Simulation summary

rSCAN predicts that zincblende gallium arsenide ((001) in-plane biaxial strain of +0.75%) has a volume of 23 Å³/atom. In the lab, unstrained GaAs (F-43m) shows a volume of 22.59 Å³/atom (diffraction).